Simulation summary

DFT (r2SCAN) gives Nb9O14 (P4mm) a heat of formation of -2.41 eV atom⁻¹.

the RPA on two polymorphs gives anhydrite (CaSO$_4$) a random phase approximation correction to the energy above the starting structure of 0.0 meV per atom and an energy above the starting polymorph (RPA) of 0.0 meV per atom.

DFT (r2SCAN) predicts that tetragonal ScGa$_2$N$_3$ (I4/mmm, no. 139) has an atomic volume of 10.2 Å^3/atom.

DFT (r2SCAN) gives orthorhombic MnCu$_2$ (Pmma, no. 51) a shear modulus μ of 53 GPa and a Young modulus of 141 GPa.

r2SCAN+rVV10 gives Ir2VO7 (P21/c) (remark: the magnetic order is undecided) a largest local moment of 0.19 Bohr magnetons, a saturation magnetisation μ_0M_s of 0.00 T, a magnitude of the spin polarisation of the Fermi-level density of states of 0.00 % and a min(E$_{non}$-FM) − E$_{FM}$ of -2 meV per magnetic atom.

DFT (r2SCAN) gives monoclinic Sr$_2$LaTaO$_6$ (P2$_1$, no. 4) a heat of formation of -3.38 eV atom⁻¹.

r2SCAN+rVV10 gives Al2MoSe4 (P1) a heat of formation of -0.79 eV atom⁻¹.

PBEsol+DMFT at 600 K with a fixed double counting, paramagnetic gives tetragonal Fe$_7$Al$_8$ (P4/mmm, no. 123) (double counting: fixed, bands: pbesol, kelvin: 600) a gap in the paramagnetic DMFT spectral function of 0.0 eV, an effective mass enhancement from dynamical mean-field theory of 2.19, a γ$_{DMFT}$ per f.u. of 118.9 mJ/(mol K²), a maximum single-axis long-lived local moment of the paramagnetic phase from DMFT of 0.96 Bohr magnetons and a maximum root-mean-square z component of the instantaneous local moment in DMFT of 1.90 Bohr magnetons.

r2SCAN+U gives tetragonal GaV$_2$O$_4$ (I4$_1$/amd, no. 141) a heat of formation of -2.37 eV atom⁻¹.

DFT (r2SCAN) predicts that tetragonal Mn$_3$Zn (P4/mmm, no. 123) has a theoretical bandgap energy of 0.00 eV.

DFT (r2SCAN) gives orthorhombic La$_2$Sc$_3$Ni$_5$ (Pmm2, no. 25) an atomic volume of 18.4 Å^3/atom.

DFT (r2SCAN) gives rhombohedral Ti$_3$W$_4$C$_5$ (R-3m, no. 166) a compression modulus of 306 GPa.

DFT (r2SCAN) predicts that cubic Rh$_3$Sn (Pm-3m, no. 221) has a heat of formation of -0.24 eV atom⁻¹.

r2SCAN+U gives monoclinic Cu$_3$NiO$_5$ (C2/c, no. 15) a density ρ of 5.94 g/cm^3 and a formation energy ΔE$_{cp}$ relative to the most competing phases of 16 meV per atom.

DFT (r2SCAN) predicts that monoclinic ZnBeWMoN$_4$ (Pm, no. 6) has a shear modulus μ of 142 GPa and a Young modulus of 365 GPa.

r2SCAN+rVV10 predicts that trigonal Tl$_2$S (P-3m1, no. 164) has an atomic volume of 30.0 Å^3/atom. Experimentally, Tl2S (P-3m1) has a volume of 28.71 Å³/atom (diffraction).

DFT (r2SCAN) gives CaCuSnS2 (P21/m) a heat of formation of -1.10 eV atom⁻¹.

DFT (r2SCAN) predicts that trigonal NaTl$_3$Lu$_2$Mn$_2$Sc$_2$S$_{10}$ (P3m1, no. 156) has a spin-spiral stabilization energy relative to the most stable collinear configuration of 3.5 meV per magnetic atom.

DFT (r2SCAN) predicts that Sc2MoO6 (Pbcn) (no spin) has a heat of formation of -3.07 eV atom⁻¹.

DFT (r2SCAN) predicts that rhombohedral Zn$_3$(BO$_3$)$_2$ (R-3c, no. 167) has a density ρ of 4.13 g/cm^3, a formation energy ΔE$_{cp}$ relative to the most competing phases of 104 meV per atom and a cohesion energy of 5.08 eV atom⁻¹.

r2SCAN+U gives trigonal Cr$_2$Mo$_4$O$_9$ (P-3c1, no. 165) a largest local moment of 2.43 Bohr magnetons, a saturation magnetisation μ_0M_s of 0.00 T and a min(E$_{non}$-FM) − E$_{FM}$ of -192 meV per magnetic atom.

BEEF-vdW against the same mixture relaxed again gives tetragonal Fe$_2$PdAg (P4/nmm, no. 129) (compare: mixture) a BEEF-vdW energy relative to the mixture of competing phases of 2 meV per atom.

r2SCAN+rVV10 predicts that monoclinic AsSe$_2$ (P2$_1$, no. 4) has a compression modulus of 18 GPa.

r2SCAN+rVV10 gives monoclinic ScSbF$_6$ (P2$_1$, no. 4) a heat of formation of -3.36 eV atom⁻¹.